Calculated properties

GGA-PBE gives strontium zinc oxide (P3m1) (at a pressure of 0.5 GPa) an a-axis lattice constant of 3.677 Å, a lattice parameter c of 5.804 Å, a crystal density of 4.521 g cm⁻³, an average distance from each atom to its closest neighbor of 2.090 Å and a mean bond length between the Sr site and its 4 nearest neighbours of 2.341 Å.

GGA-PBE gives KCo4In2 (I4/mcm) an a-axis lattice constant of 8.379 Å and a lattice parameter c of 7.514 Å.

GGA-PBEsol predicts that ScBa2Cu3O7 (Pmmm) (at a pressure of 2 GPa) has an a-axis lattice constant of 3.708 Å, a lattice constant b of 3.806 Å, a lattice parameter c of 11.32 Å, a crystal density of 6.466 g cm⁻³, an average distance from each atom to its closest neighbor of 2.034 Å and a shortest Cu nearest-neighbour distance of 1.856 Å.

GGA-PBEsol gives InGaAsSb (R3m) an a-axis lattice constant of 4.309 Å, a lattice parameter c of 21.35 Å, a crystal density of 5.533 g cm⁻³ and an average distance from each atom to its closest neighbor of 2.609 Å.

GGA-PBE predicts that Nb3VO8 (P2/m) (-1.5% biaxial strain parallel to (001)) has an a-axis lattice constant of 4.758 Å, a lattice constant b of 2.940 Å, a lattice parameter c of 9.844 Å, a crystal density of 5.519 g cm⁻³, an average distance from each atom to its closest neighbor of 1.988 Å and a shortest V nearest-neighbour distance of 2.003 Å.

In the lab, unstrained Co3Sn2S2 (R-3m) shows a = 5.366, c = 13.173 Å (powder X-ray diffraction). In the lab, unstrained Co3Sn2S2 (rhombohedral, R-3m) shows a density of 7.23 g/cm³ (calculated from lattice parameters). GGA-PBEsol predicts that Co3Sn2S2 (R-3m) (-1% biaxial strain parallel to (11-20)) has an a-axis lattice constant of 5.267 Å, a lattice parameter c of 12.84 Å, a crystal density of 7.654 g cm⁻³, an average distance from each atom to its closest neighbor of 2.276 Å, a shortest S nearest-neighbour distance of 2.134 Å and a longest S bond length in the first coordination shell of 2.139 Å.

r2SCAN+D3(BJ) gives CuSnO2 (P4mm) (at 2 GPa) an a-axis lattice constant of 3.789 Å, a lattice parameter c of 4.089 Å, a crystal density of 6.061 g cm⁻³ and an average distance from each atom to its closest neighbor of 2.002 Å.

r²SCAN predicts that InAl2Sb2As (P3m1) (at a pressure of 6 GPa) has an a-axis lattice constant of 4.230 Å, a lattice parameter c of 10.33 Å, a crystal density of 5.054 g cm⁻³, an average distance from each atom to its closest neighbor of 2.524 Å and a mean bond length between the Al site and its 4 nearest neighbours of 2.569 Å.

GGA-PBE predicts that CoAg (R-3m) has an a-axis lattice constant of 2.715 Å, a lattice parameter c of 13.69 Å, a crystal density of 9.508 g cm⁻³, an average distance from each atom to its closest neighbor of 2.715 Å, a shortest Ag nearest-neighbour distance of 2.715 Å and a longest Ag bond length in the first coordination shell of 2.768 Å.

GGA-PBE predicts that SrHfSb6 (Cm) (at 6 GPa) has an a-axis lattice constant of 8.948 Å, a lattice constant b of 8.353 Å, a lattice parameter c of 5.699 Å, a crystal density of 8.029 g cm⁻³, an average distance from each atom to its closest neighbor of 2.978 Å and a shortest Hf nearest-neighbour distance of 2.976 Å.

PBE+U predicts that AgNiVF6 (P321) has an a-axis lattice constant of 9.284 Å and a lattice parameter c of 4.715 Å.

PBE+U predicts that K3GdAs2S8 (C2/c) has an a-axis lattice constant of 10.54 Å, a lattice constant b of 19.42 Å, a lattice parameter c of 9.102 Å and a ∠(a, c) of the conventional cell of 117.9 degrees.

GGA-PBEsol gives Cd5S4Se (Imm2) (+1.2% uniaxial strain along [001]) an a-axis lattice constant of 4.139 Å, a lattice constant b of 20.71 Å, a lattice parameter c of 5.949 Å, a crystal density of 5.010 g cm⁻³, an average distance from each atom to its closest neighbor of 2.536 Å and a shortest Se nearest-neighbour distance of 2.620 Å.

GGA-PBE gives Cd3S2Se (P3m1) an a-axis lattice constant of 4.256 Å, a lattice parameter c of 10.44 Å, a crystal density of 4.871 g cm⁻³ and an average distance from each atom to its closest neighbor of 2.586 Å.

GGA-PBEsol predicts that ZrTa3WC5 (Cm) has an a-axis lattice constant of 10.47 Å, a lattice constant b of 3.151 Å, a lattice parameter c of 7.737 Å, a crystal density of 13.13 g cm⁻³, an average distance from each atom to its closest neighbor of 2.199 Å and a ∠(a, c) of the conventional cell of 119.5 degrees.

GGA-PBEsol gives ordered Ge1.5Si1.5N4 (C2) (+0.8% biaxial strain parallel to (001)) an a-axis lattice constant of 9.444 Å, a lattice constant b of 6.694 Å, a lattice parameter c of 6.590 Å, a crystal density of 4.656 g cm⁻³, an average distance from each atom to its closest neighbor of 1.769 Å and a shortest N nearest-neighbour distance of 1.734 Å.

GGA-PBE gives Ga2AlSb3 (Imm2) an a-axis lattice constant of 4.403 Å, a lattice constant b of 13.19 Å, a lattice parameter c of 6.207 Å, a crystal density of 4.899 g cm⁻³ and an average distance from each atom to its closest neighbor of 2.690 Å.

GGA-PBE gives CdZn3S2Te2 (P-4m2) an a-axis lattice constant of 4.189 Å, a lattice parameter c of 11.86 Å, a crystal density of 5.012 g cm⁻³ and an average distance from each atom to its closest neighbor of 2.527 Å.

In the lab, unstrained Cs2SiF6 (K2PtCl6 type (J1_1), Fm-3m) shows a = 8.89 Å. GGA-PBEsol predicts that cesium fluorosilicate (Fm-3m) (+1% [111] uniaxial strain) has an a-axis lattice constant of 8.862 Å, a crystal density of 3.893 g cm⁻³, an average distance from each atom to its closest neighbor of 2.031 Å, a shortest F nearest-neighbour distance of 1.708 Å, a longest F bond length in the first coordination shell of 1.708 Å and a ⟨ε⊥⟩ of -0.318 %.

GGA-PBEsol predicts that Al2NP (P3m1) has an a-axis lattice constant of 3.458 Å, a lattice parameter c of 5.773 Å, a crystal density of 2.749 g cm⁻³ and an average distance from each atom to its closest neighbor of 2.025 Å.

As measured, Ba2SnO4 (I4/mmm) has a density of 6.4 g/cm³ (nanostructure, experimental, nanocrystalline powder, hydrostatic in toluene). As measured, unstrained Ba2SnO4 (I4/mmm) has a = 4.146, c = 13.29 Å (powder X-ray diffraction). GGA-PBE gives Ruddlesden-Popper barium orthostannate (I4/mmm) (-3.6% biaxial strain parallel to (001)) an a-axis lattice constant of 4.058 Å, a lattice parameter c of 13.78 Å, a crystal density of 6.694 g cm⁻³, an average distance from each atom to its closest neighbor of 2.257 Å, a shortest Sn nearest-neighbour distance of 2.029 Å and a longest Sn bond length in the first coordination shell of 2.130 Å.

GGA-PBE gives Mn5Ir4Pd11B (P4/mmm) an a-axis lattice constant of 3.985 Å and a lattice parameter c of 19.31 Å.

GGA-PBE gives SnGe2SiO8 (Cmm2) (+2% biaxial strain in the (001) plane) an a-axis lattice constant of 6.436 Å, a lattice constant b of 6.563 Å, a lattice parameter c of 5.833 Å, a crystal density of 5.661 g cm⁻³, an average distance from each atom to its closest neighbor of 1.875 Å and a shortest O nearest-neighbour distance of 1.819 Å.

Measurements on unstrained Hf2InC (MAX phase, P63/mmc) find a = 3.3, c = 14.73 Å. Measurements on unstrained Hf2InC (P63/mmc) find a density of 11.57 g/cm³ (theoretical density from lattice parameters). GGA-PBE gives hafnium indium carbide MAX phase (P63/mmc) (+1.2% [1-100] uniaxial strain) an a-axis lattice constant of 3.355 Å, a lattice parameter c of 14.85 Å, a crystal density of 11.18 g cm⁻³, an average distance from each atom to its closest neighbor of 2.496 Å, a shortest Hf nearest-neighbour distance of 2.276 Å and a longest Hf bond length in the first coordination shell of 2.291 Å.

In the lab, Ag2GeS3 (Cmc21) shows a = 11.791, b = 7.079, c = 6.344 Å (diffraction, on the paper's own axes) and a density of 4.828 g/cm³ (orthorhombic, calculated from lattice parameters, X-ray). r²SCAN predicts that Ag2GeS3 (Cmc21) has an a-axis lattice constant of 11.80 Å, a lattice constant b of 7.031 Å, a lattice parameter c of 6.450 Å, a crystal density of 4.772 g cm⁻³ and an average distance from each atom to its closest neighbor of 2.309 Å.

GGA-PBE gives Fe2CoNi (R3m) an a-axis lattice constant of 2.514 Å, a lattice parameter c of 24.97 Å, a crystal density of 8.359 g cm⁻³ and an average distance from each atom to its closest neighbor of 2.509 Å.

rVV10 gives TiReS4 (P-6m2) (at a pressure of 1 GPa) an a-axis lattice constant of 3.316 Å, a lattice parameter c of 11.72 Å, a crystal density of 5.388 g cm⁻³, an average distance from each atom to its closest neighbor of 2.434 Å and a mean bond length between the Ti site and its 6 nearest neighbours of 2.444 Å.

GGA-PBEsol predicts that CsRbSnI6 (F-43m) (+2.25% uniaxial strain along [111]) has an a-axis lattice constant of 11.56 Å, a crystal density of 4.720 g cm⁻³, an average distance from each atom to its closest neighbor of 3.134 Å, a shortest I nearest-neighbour distance of 2.871 Å, a longest I bond length in the first coordination shell of 2.871 Å and a ⟨ε⊥⟩ of -0.442 %.

GGA-PBEsol predicts that Sr3Zr2TiO9 (Cmmm) has an a-axis lattice constant of 5.727 Å, a lattice constant b of 17.28 Å, a lattice parameter c of 4.047 Å, a crystal density of 5.284 g cm⁻³, an average distance from each atom to its closest neighbor of 2.118 Å and a shortest Ti nearest-neighbour distance of 1.935 Å.

LDA predicts that ScGa2AlO6 (Cm) has an a-axis lattice constant of 12.21 Å, a lattice constant b of 3.035 Å, a lattice parameter c of 5.800 Å, a crystal density of 4.886 g cm⁻³, an average distance from each atom to its closest neighbor of 1.852 Å and a ∠(a, c) of the conventional cell of 103.6 degrees.

GGA-PBE gives TiNbCN (R3m) an a-axis lattice constant of 3.088 Å, a lattice parameter c of 15.24 Å, a crystal density of 6.599 g cm⁻³ and an average distance from each atom to its closest neighbor of 2.165 Å.

PBE+D3(BJ) gives NbWSe2Te2 (P3m1) an a-axis lattice constant of 3.455 Å, a lattice parameter c of 13.10 Å, a crystal density of 8.460 g cm⁻³ and an average distance from each atom to its closest neighbor of 2.630 Å.